Computed values

With DFT-r2SCAN, we obtain for monoclinic AuIn2Sn2 (C2/c) (uniaxial [001] strain of +3.6%, laterally clamped) an electronic density of states near the Fermi level (within about 0.2 eV) of 0.442 states/eV per atom and a uniaxial tensile stress (negative in compression) of 2.556 GPa. Calculations on monoclinic ZrWO5 (Pm) (under biaxial strain of -1% in the (001) plane) with PBE0@PBE yield a computed bandgap energy of 3.07 eV. Calculations on wurtzite AlN (P63mc) with DFT-PBE yield a shear modulus (VRH average) of 121.8 GPa, a modulus of elasticity (Hill average) of 302.0 GPa, an elastic modulus C11 of 374.6 GPa, an elastic modulus C12 of 126.6 GPa and an elastic modulus C13 of 96.50 GPa. In the lab, it shows a shear modulus of 127 GPa (typical polycrystalline ceramic, density 3.23 g/cm3), a Young's modulus of 345 GPa (298 K), a C11 of 410 GPa, a C12 of 148.5 GPa (single crystal, 300 K) and a C13 of 98.9 GPa (single crystal, ultrasonic pulse-echo). With DFT-PBEsol, we obtain for rhombohedral Ge2Si3C3Sn2 (R3m) a lattice parameter along the a axis of 3.590 Å, a unit-cell edge length c of 44.65 Å, a crystal density of 5.028 g/cm3, a nearest-neighbor distance averaged over all atoms of 2.096 Å, a minimum distance from Sn to its nearest neighbors of 2.182 Å and a first-shell Sn bond distance (max.) of 2.197 Å.